Formula	Space group	System	Theory	Remark	Result	lab value
scandium indium aluminum nitride (ScIn3Al2N6)	No. 8	neutral N_i, vs. pure elements, 36 atoms/cell	DFT-PBE	doubtful: it includes the strain energy of another functional's geometry	E_f 2.97 eV	-
wurtzite aluminum arsenide	-	(11-20) slab, 6.1 Å thick film	DFT (r2SCAN)	-	calculated energy band gap 1.29 eV	bulk AlAs (F-43m): band gap 2.16 eV (approximate)
cubic scandium(III) oxide	-	neutral Sc_i, in the scandium-rich limit, using a cell of 40 atoms	DFT-PBE	doubtful: it includes the strain energy of another functional's geometry	E_f 3.85 eV	-
LiBe2PbGe	P4/nmm	-	PET-MAD-S 1.6 (machine-learned potential)	-	formation energy per atom 0.18 eV/atom	-
B1 yttrium bismuthide	-	(001) slab, 6.3 Å thick film	WC	-	calculated energy band gap 0.00 eV	bulk YBi (Fm-3m): band gap 0 eV (metallic, no gap)
zirconium germanate	No. 65	-	HSE06@PBE	-	calculated energy band gap 3.23 eV	-
Ba2TiSnO6	Amm2	neutral Sn vacancy, 40-atom cell, from the pure elements	DFT (LDA)	doubtful: it includes the strain energy of another functional's geometry	E_f 11.14 eV	-
CsNa2BO3	Pmmn	-	DFT-PBEsol	doubtful: it includes the strain energy of another functional's geometry	formation energy per atom -1.98 eV/atom	-
tantalum monocarbide	-	thin (11-20)-oriented layer, ~8 Å thick, outermost Ta replaced by W	DFT-PBE	-	calculated energy band gap 0.00 eV	-
Ta3W5 intermetallic	No. 47	-	DFT (r2SCAN)	-	calculated energy band gap 0.00 eV	-
rutile-type zirconium oxide	-	(001) slab, 8.1 Å thick film	DFT-PBEsol	-	calculated energy band gap 3.04 eV	bulk ZrO2 (phase not stated): band gap 5.8 eV
cooperite (platinum monosulfide)	-	(101) slab, 9.2 Å thick film	DFT-PBE	-	surface energy 0.77 J/m2	-
CsCl-type thallous iodide	-	(110) slab, 5.9 Å thick film	HSE06@PBE	-	calculated direct gap Eg,dir 3.014 eV	bulk TlI (Cmcm): band gap 2.8 eV
ordered Zr0.5Ti0.5Ge	No. 166	(11-20) slab, 5.7 Å thick film	DFT-PBE	-	WF 4.25 eV	-
ordered Pb3Sn2Se1.5S0.5Te3	No. 5	-	DFT-PBE	doubtful: it includes the strain energy of another functional's geometry	alloy formation enthalpy from the Imm2 parent compounds Pb3Sn2Se2Te3 and Pb3Sn2S2Te3 0.432 meV/atom	-
chalcopyrite CuInSe2	I-42d	(110) surface, 6.1 Å film	DFT (LDA)	-	CBM depth below vacuum 4.73 eV	CuInSe2 (chalcopyrite, I-42d): electron affinity 4.58 eV (300 K)